DFT results

Q: What does WC give for ZnTe in F-43m?
A: The mean atomic volume is 29.0 A^3/atom.
In experiments on ZnTe (F-43m), the volume is 28.22 Å³/atom (diffraction).

Q: What does DFT-r2SCAN give for ZnSiO3 in Cm (remark: doubtful: it includes the strain energy of another functional's geometry)?
A: The formation enthalpy is -2.18 eV atom⁻¹.
In experiments on ZnSiO3 (phase not stated), the formation enthalpy is -1260 kJ/mol (298 K).

Q: What does HSE03 give for In3GaTe2Se2 in P3m1 (-1.5% uniaxial strain along [1-100])?
A: The computed bandgap is 0.77 eV.

Q: What does GW (G0W0 from PBE) give for Mo₂SSe₂Te in Pm (-2% [010] uniaxial strain)?
A: The computed direct gap Eg,dir is 1.394 eV.

Q: What does Stillinger-Weber (force field) give for Cd2HgZnS4 in P3m1 (+1.6% biaxial strain in the (0001) plane, other dimensions held)?
A: The total energy per atom referenced to zero strain is 6.329 meV atom⁻¹ and the average in-plane normal stress (+ tensile, − compressive) is 2.625 GPa.

Q: What does PBE+D3(BJ) give for AuLiSe in P6₃/mmc (remark: doubtful: it relaxed to a cell whose proportions differ from the given one's by over 8%)?
A: The formation enthalpy is -0.43 eV atom⁻¹.

Task: estimate the mBJ result for Al₈Te₂Se₃S₃ in Cm.
Answer: hole conductivity effective mass (directional harmonic mean) 0.467 m_0

Q: What does PW91 give for MnS in P63/mmc (on the lattice of MnSe)?
A: The net magnetization is 2.22 Bohr magnetons per atom.

Task: estimate the DFT (LDA) result for CdCu₂O₄ in I4₁/amd.
Answer: mean atomic volume 11.6 A^3/atom

Task: estimate the DFT-PBE result for MnCr₃Si₄ in R3 (under biaxial strain of +0.8% in the (0001) plane) (remark: doubtful).
Answer: net magnetization 0.37 Bohr magnetons per atom

Q: What does DFT-r2SCAN give for NiMgO₂ in R3̄m?
A: The net magnetization is 0.50 Bohr magnetons per atom.

Q: What does DFT-r2SCAN give for SnZn3Te4 in P4/mmm (at 1 GPa)?
A: The relative change in volume ΔV/V0 is -1.707 %.